Within HSE06, a neutral N vacancy defect (Vac(N)) in N₄Ta₂Zn in Fd3̄m (calculated in a cell of 28 atoms) is found to have a theoretical largest energy gap near the Fermi level of 0.638 eV and a theoretical HOMO-LUMO energy gap ΔE_HL of 0.000 eV.
Within PBE0, a Sb dopant on a S site (Sb(S)) (site 1 of 3) in SSeZn₂ in Pm (1/6 substitution) (remark: doubtful) is found to have a theoretical largest energy gap near the Fermi level of 1.043 eV, a total magnetic moment per cell of 0.500 μB and a largest atomic spin magnetic moment of 0.213 μB.
Within r2SCAN+rVV10, AlCu₂GaO₄ in Imm2 is found to have a theoretical largest energy gap near the Fermi level of 1.830 eV and a theoretical HOMO-LUMO energy gap ΔE_HL of 1.830 eV. In experiments on CuAl0.5Ga0.5O2 (alloy, R-3m), the band gap is 2.84 eV (optical absorption).
Within HSE06, an In dopant on a Ge site (In(Ge)) in GeK₂MgS₄ in C2 (1/4 substitution) is found to have a theoretical largest energy gap near the Fermi level of 3.400 eV, a theoretical HOMO-LUMO energy gap ΔE_HL of 0.240 eV, a total magnetic moment per cell of 1 μB and a largest atomic spin magnetic moment of 0.128 μB.
GaIn₅Se₆ in P3m1 was studied in PBEsol+D3(BJ), where its theoretical largest energy gap near the Fermi level equals 0.254 eV and its theoretical HOMO-LUMO energy gap ΔE_HL equals 0.254 eV.
A Pd dopant on a Mg site (Pd(Mg)) (site 1 of 2) in Mg₂O₄Si in P3̄m1 (1/8 substitution) was studied in HSE06, where its theoretical largest energy gap near the Fermi level equals 2.973 eV, its theoretical HOMO-LUMO energy gap ΔE_HL equals 2.973 eV, its total magnetic moment per cell equals 2 μB and its largest atomic spin magnetic moment equals 1.522 μB. Measurements on undoped Mg2O4Si (forsterite, Pnma) find a band gap of 8.7 eV (300 K, normal-incidence specular reflectance).
Within LDA, a Cu dopant on a Ge site (Cu(Ge)) in a sheet of AlGe₂O₆Ta (1/6 substitution) (remark: doubtful: the moment doesn't fit the electron count, so bands are partly filled on this k-mesh) is found to have a theoretical largest energy gap near the Fermi level of 2.770 eV and a theoretical HOMO-LUMO energy gap ΔE_HL of 0.000 eV.
Within DD-r2SCANH, Engel's salt (KMgH₉C₂O₁₀) is found to have a theoretical largest energy gap near the Fermi level of 9.881 eV and a theoretical HOMO-LUMO energy gap ΔE_HL of 9.881 eV.
Within r2SCAN0, palmierite-type Ba₃O₈V₂ is found to have a theoretical largest energy gap near the Fermi level of 6.637 eV and a theoretical HOMO-LUMO energy gap ΔE_HL of 6.637 eV. Measurements on it find a band gap of 3.8 eV (powder, diffuse reflectance).
Within DD-r2SCANH, a Mg dopant on an Au site (Mg(Au)) (site 2 of 2) in AuCsF₄ in C2/m (1/4 substitution) is found to have a theoretical largest energy gap near the Fermi level of 5.077 eV, a theoretical HOMO-LUMO energy gap ΔE_HL of 2.303 eV, a total magnetic moment per cell of 1 μB and a largest atomic spin magnetic moment of 0.276 μB.
Within HSE06, AlB2P2As in C2 is found to have a theoretical largest energy gap near the Fermi level of 1.270 eV and a theoretical HOMO-LUMO energy gap ΔE_HL of 1.270 eV.
Within LDA, a neutral Te vacancy defect (Vac(Te)) (site 4 of 4) in Cd₃Te₄Zn in Pmc2₁ (calculated in a cell of 32 atoms) is found to have a theoretical largest energy gap near the Fermi level of 0.896 eV and a theoretical HOMO-LUMO energy gap ΔE_HL of 0.896 eV.
Within PBEsol, β-CuCNS in R3m is found to have a theoretical largest energy gap near the Fermi level of 2.078 eV and a theoretical HOMO-LUMO energy gap ΔE_HL of 2.078 eV. In the lab, it shows an optical gap of 3.6 eV (β, p-type, absorption edge at 345 nm, diffuse reflectance).
AlIn₆Sb₇ in Imm2 was studied in HSE06, where its theoretical largest energy gap near the Fermi level equals 0.499 eV and its theoretical HOMO-LUMO energy gap ΔE_HL equals 0.499 eV.
A Cl dopant on a F site (Cl(F)) (2-fold site) in AgF₆NaTl₂ in R3 (1/18 substitution) was studied in HSE06, where its theoretical largest energy gap near the Fermi level equals 3.519 eV and its theoretical HOMO-LUMO energy gap ΔE_HL equals 3.519 eV.
A vanadium dopant on a Mo site in La₂MoO₆ in I4₁/acd (1/4 substitution) was studied in HSE06 (remark: doubtful: the cell isn't fully relaxed), where its theoretical largest energy gap near the Fermi level equals 3.900 eV, its theoretical HOMO-LUMO energy gap ΔE_HL equals 0.000 eV, its total magnetic moment per cell equals 1 μB and its largest atomic spin magnetic moment equals 0.151 μB. In the lab, La2MoO6 (I41/acd) shows an optical gap of 3.65 eV (at an unstated temperature, by reflection spectroscopy, on a powder).
A S dopant on an O site (S(O)) (4-fold site) in Ba₂LaO₆Ta in C2/m (16.7% S doping) was studied in HSE06, where its theoretical largest energy gap near the Fermi level equals 4.021 eV and its theoretical HOMO-LUMO energy gap ΔE_HL equals 4.021 eV.
Within HSEsol, Ni substituting for Bi (next to 3 S) in Bi3Te2S in P-3m1 (1 in 18) (remark: doubtful: the moment doesn't fit the electron count, so bands are partly filled on this k-mesh) is found to have a theoretical largest energy gap near the Fermi level of 0.266 eV, a theoretical HOMO-LUMO energy gap ΔE_HL of 0.000 eV, a total magnetic moment per cell of 1.5 μB and a largest atomic spin magnetic moment of 1.504 μB.
Within HSE06+D3(BJ), Hf₄Se₁₀Ti in P3̄m1 is found to have a theoretical largest energy gap near the Fermi level of 0.755 eV and a theoretical HOMO-LUMO energy gap ΔE_HL of 0.755 eV.
Within HSE06, stannite-type Cu₂HgSe₄Sn is found to have a theoretical largest energy gap near the Fermi level of 0.302 eV and a theoretical HOMO-LUMO energy gap ΔE_HL of 0.302 eV. In experiments on it, the band gap is 0.17 eV (stannite, 300 K, direct).
Within HSE06, Br₆Cs₂FeNa in I4/mmm (remark: not the ground state) is found to have a theoretical largest energy gap near the Fermi level of 2.394 eV, a theoretical HOMO-LUMO energy gap ΔE_HL of 2.394 eV and a largest atomic spin magnetic moment of 4.120 μB.
Within PBEsol, a Zr dopant on an Y site (Zr(Y)) in KS₄SiY in P2₁ (1/4 substitution) is found to have a theoretical largest energy gap near the Fermi level of 2.122 eV and a theoretical HOMO-LUMO energy gap ΔE_HL of 0.231 eV.
A neutral O vacancy defect (Va(O)) (site 3 of 5) in Ca₂MnO₇V in Cm (calculated in a cell of 33 atoms) was studied in PBEsol (remark: doubtful), where its theoretical largest energy gap near the Fermi level equals 1.240 eV.
zinc-blende MgSe was studied in HSE06, where its theoretical largest energy gap near the Fermi level equals 3.662 eV and its theoretical HOMO-LUMO energy gap ΔE_HL equals 3.662 eV. Experimentally, it has a band gap of 4.05 eV (zinc blende, 300 K).
Neutral antisite Al on the B sublattice (Al(B)) in AlBGaP₃ in P3m1 (calculated in a cell of 54 atoms) was studied in r2SCAN, where its theoretical largest energy gap near the Fermi level equals 1.199 eV and its theoretical HOMO-LUMO energy gap ΔE_HL equals 1.199 eV.
Al₂As₃In₂P in P4̄m2 was studied in HLE16, where its theoretical largest energy gap near the Fermi level equals 1.263 eV and its theoretical HOMO-LUMO energy gap ΔE_HL equals 1.263 eV.
A neutral Pb vacancy defect (Vac(Pb)) (next to 2 S and 4 Se) in Pb₃S₂Se₂Sn in Cmmm (calculated in a cell of 32 atoms) was studied in HSE06, where its theoretical largest energy gap near the Fermi level equals 0.721 eV and its theoretical HOMO-LUMO energy gap ΔE_HL equals 0.721 eV.
A Cu dopant on a Ni site (Cu(Ni)) in F₂Ni in Cmmm (1/8 substitution) was studied in HSE06 (remark: doubtful), where its theoretical largest energy gap near the Fermi level equals 3.901 eV. In experiments on undoped F2Ni (P42/mnm), the band gap is 9.0 eV.
Ge substituting for C (site 4 of 4) in TiSi6C7 in Imm2 (2.86% Ge) was studied in r2SCAN+rVV10 (remark: doubtful: the cell isn't fully relaxed), where its theoretical largest energy gap near the Fermi level equals 1.223 eV and its theoretical HOMO-LUMO energy gap ΔE_HL equals 1.223 eV.
Within PBEsol, a neutral H interstitial in FrNaH2 in P4/nmm (32-atom cell) (remark: doubtful: the cell's symmetry or starting geometry may have kept it from a lower structure) is found to have a theoretical largest energy gap near the Fermi level of 1.913 eV and a theoretical HOMO-LUMO energy gap ΔE_HL of 0.303 eV.
A neutral Hg-on-Cd antisite (site 3 of 4) in Cd4Hg3ZnS8 in Pm (32-atom cell) was studied in PBE0, where its theoretical largest energy gap near the Fermi level equals 1.921 eV and its theoretical HOMO-LUMO energy gap ΔE_HL equals 1.921 eV.
A neutral O vacancy (site 1 of 3) in SrHfP2O8 in C2/m (36-atom cell) was studied in DD-RSH-CAM+SOC, where its theoretical largest energy gap near the Fermi level equals 7.244 eV and its theoretical HOMO-LUMO energy gap ΔE_HL equals 7.244 eV.